Crystal  Space group  System  Method  Volume per atom [A^3/atom]  expt.
Ba2LaTaO6  No. 225  -  DFT (PBE)  16.8  -
HfZr4O10  No. 87  +1% biaxial strain parallel to (100)  DFT (PBE)  11.3  -
Al3GaP4  No. 215  uniaxial [001] strain of -0.75%  DFT (PBEsol)  20.3  -
lithium zinc nitride  No. 129  -  PET-OMat-S (machine-learned potential)  10.5  LiZnN (F-43m): volume = 9.67 Å³/atom (diffraction)
HfZrTi2Si4  Pm  +1.2% biaxial strain in the (001) plane  SevenNet-0 (machine-learned potential)  16.5  -
CoCuMo2  No. 123  -  SevenNet-0 (machine-learned potential)  13.1  -
GeSiCSn  Cm  at 5 GPa  DFT-LDA  16.8  -
Mg2AuGe  No. 216  -  rSCAN  18.7  -